Calculated properties

## ZrVMoN₃ [I4mm, No. 107]
PBEsol results
average volume per atom: 10.4 Å3/atom

## W₂MoS₄Te₂ [Cm, No. 8], under uniaxial strain of -2% in the [010] direction
mTASK results
computed bandgap energy: 1.18 eV

## Y3Ru2Al [P4/mmm], on the lattice of Y3Ru2In
HSE06 results
bulk modulus: 77 GPa

## BeZnSiGeAs₄ [C2, No. 5], C2 ordered phase
PBEsol results
orientationally averaged effective hole mass (harmonic average): 0.180 m₀
total energy with respect to the I4̄-ordered phase: -2.625 meV per atom

## Mn₂Ga₅ [P4/mbm, No. 127]
r2SCAN results
density of electronic states g(E) within roughly 0.4 eV on either side of the Fermi level: 0.368 states/eV per atom
spin polarisation in the vicinity of the Fermi level: 9.79 %
highest spin moment of any atom: 2.943 μ_B
lab value: ordered moment = 1.777 μB (for Mn, neutron diffraction)

## MnCu₄Hg₅ [P4/mmm, No. 123], (001) biaxial strain, ε = -1.2%
vdW-DF2 results
total magnetic moment per atom: 0.38 μB/atom

## Li₃AgLu₄Se₈ [P3̄m1, No. 164]
r2SCAN results
average volume per atom: 22.7 Å3/atom

## BaIrIn2 [Cmcm], +0.5% biaxial strain in the (001) plane
PBEsol results
density of electronic states g(E) within roughly 0.2 eV on either side of the Fermi level: 0.495 states/eV per atom
strain-induced change in total energy: 0.108 meV per atom
average in-plane stress (σ_xx + σ_yy)/2 (tensile > 0): 0.229 GPa

## Al₄CO₄ (aluminium tetraoxycarbide) [Cmc2₁, No. 36], (001) biaxial strain, ε = -1%
HSE06 results
distance from C to its farthest first-shell neighbor: 1.947 angstrom
out-of-plane strain normal to (001): 0.855 %

## beta-elemental tin, sheared by +6.75% between the [110] and [001] axes
r2SCAN results
average nearest-neighbour interatomic distance: 3.029 angstrom
minimum first-shell distance around Sn: 3.029 angstrom
distance from Sn to its farthest first-shell neighbor: 3.217 angstrom

## InAl₅As₄P₂ [P3m1, No. 156], pressure: 6 GPa
HSE06 results
strong-absorption onset (α = 10 μm⁻¹): 3.733 eV
reflectivity at 589 nm: 24.25 %
refractive index at 589 nm: 2.941
optical extinction coefficient at a wavelength of 589 nm: 0.000
refractive index at 193 nm: 2.186
optical extinction coefficient at a wavelength of 193 nm: 3.019

## Ni₆IrCo [P4/mmm, No. 123]
WC results
remark: doubtful: it includes the strain energy of another functional's geometry
formation energy from the elements: 0.04 eV per atom

## VO2 [Cmcm], +2.25% biaxial strain in the (001) plane
mBEEF results
remark: doubtful: the cells may be in different spin or electronic states, so their differences needn't come from the stated change
density of electronic states g(E) within roughly 0.4 eV on either side of the Fermi level: 0.200 states/eV per atom

## Ir₅CoAl₄ [P4/mmm, No. 123]
PBEsol+DMFT results
largest paramagnetic-state d-shell local moment at long times: 1.826 μ_B
largest instantaneous d-electron local moment: 2.014 μ_B

## Sr₂LaNbO₆ [C2/m, No. 12]
HSE06+BSE results
remark: doubtful
binding energy E_b of the lowest-energy direct exciton: 1.009 eV
lowest bright exciton energy: 4.187 eV
BSE refractive index at 589 nm: 2.123

## Y2Hf3N4 [P-3m1]
HSEsol results
computed bandgap energy: 0.00 eV